trigonal Cd₂PCl(112̄0) (space group P3m1, no. 156) (6.5 Å film) was studied in PBEsol, where its mean distance to the nearest neighbour equals 2.481 Å, its distance between the film's outermost nuclei equals 4.878 Å and its shortest distance between two atoms equals 2.414 Å.
orthorhombic ZrVSi₂(100) (space group Pmn2₁, no. 31) (7.3 Å film) was studied in PBE, where its computed band gap equals 0.00 eV.
Within LDA, the (100) surface of lautite (CuAsS) (16.8 Å film) is found to have a work function of 4.54 eV.
Within PBEsol, monoclinic Zr₆Co₄GeSi₅ (space group Cm, no. 8) is found to have a density of states within about 0.4 eV of the Fermi level of 0.754 states/eV per atom.
Within PBE+D3(BJ), Al2PAs (space group R3m) is found to have a computed widest gap near the Fermi level of 1.443 eV and a computed gap between filled and empty levels of 1.443 eV.
B substituting for C (next to 6 W) in TiW3C2N2 (space group P3m1) (1 in 8) was studied in PBEsol, where its density of states within about 0.4 eV of the Fermi level equals 0.295 states/eV per atom.
Within PBE, Pd2SnGe (space group Pmn21) is found to have a volume of 18.5 Å³/atom.
Within SevenNet-0 (machine-learned potential), fergusonite YNbO₄ is found to have a formation energy of -3.13 eV/atom.
A neutral S vacancy in Rb4STe (space group R-3m) (24-atom cell, from the pure elements) was studied in PBEsol (remark: doubtful: it includes the strain energy of another functional's geometry), where its formation energy equals 3.51 eV.
rhombohedral NaLiTa₂O₆ (space group R3, no. 146) was studied in MACE-MPA-0 (machine-learned potential), where its formation energy equals -2.83 eV/atom.
Within PET-OMat-S (machine-learned potential), rhombohedral Mg₂NiZnSn₂(112̄0) (space group R3m, no. 160) (8.7 Å film) is found to have a surface energy of 0.79 J/m2.
Within rev-vdW-DF2, the Ta_W defect in trigonal WMoSe₃Te (space group P3m1, no. 156) (1 in 4) (remark: doubtful: the moment doesn't fit the electron count, so bands are partly filled on this k-mesh) is found to have a net spin moment of the cell of 0.587 μB and a largest spin moment on one atom of 0.087 μB.
orthorhombic SnSi₃(100) (space group Pmma, no. 51) (7.9 Å film, hydrogen-capped) was studied in r2SCAN, where its ionization potential equals 4.80 eV.
Within HSE06@PBE, a thin (111)-oriented layer of Mg₂Si (about 15 Å thick) is found to have a computed band gap of 0.89 eV.
rhombohedral In₄GaAs₅(112̄0) (space group R3m, no. 160) (8.5 Å film) was studied in PBEsol, where its computed smallest direct gap equals 0.897 eV. Experiment gives In0.8Ga0.2As (alloy, zinc blende, F-43m) a band gap of 0.56 eV (film, 77 K, photoluminescence).
Within PBE+D3(BJ), the Ge_Sn defect (next to 3 S and 3 Se) in trigonal Sn₂S₃Se (space group P3m1, no. 156) (1 in 8) is found to have a substitution energy of 0.73 eV.
Within LDA, tetragonal CaPd₂As₂ (space group P4/mmm, no. 123) is found to have a density of states within about 0.4 eV of the Fermi level of 0.441 states/eV per atom.
Within PET-OMAD-S (machine-learned potential), the (11-20) surface of YAuZn4 (space group P6/mmm) (4.4 Å film) is found to have a surface energy of 1.09 J/m2.
The (10-10) surface of dhcp Al (space group P63/mmc) (9.9 Å film) was studied in PBE, where its mean distance to the nearest neighbour equals 2.823 Å, its distance between the film's outermost nuclei equals 8.901 Å and its shortest distance between two atoms equals 2.796 Å.
Within PW91, hexagonal PdSe(101̄0) (space group P6₃/mmc, no. 194) (13.3 Å film) is found to have a work function of 5.20 eV.
Within r²SCAN+D3(BJ), BiSb3Se4Te2 (space group Pm) is found to have a lattice constant a of 7.199 Å, a lattice constant b of 4.134 Å, a lattice constant c of 10.18 Å, a density of 6.456 g/cm³, a mean distance to the nearest neighbour of 2.818 Å and a β of the conventional cell of 103.5 °.
Within rev-vdW-DF2, a freestanding sheet of orthorhombic Ge₂SSe (space group Pmc2₁, no. 26) (1 layer) is found to have an ionization potential of 4.85 eV. Measurements on Ge2SSe (alloy, Pnma) find an ionisation energy of 5.6 eV (XPS).
Within PBE, the Hᵢ× defect in orthorhombic Sn₃Si₃Ge₁₀ (space group Imm2, no. 44) (32-atom cell, from the pure elements) is found to have a formation energy of 1.07 eV.
The Fe_Pt defect in orthorhombic PtNiSi₂ (space group Pmn2₁, no. 31) (25% Fe) was studied in LAK, where its density of states within about 0.4 eV of the Fermi level equals 0.278 states/eV per atom.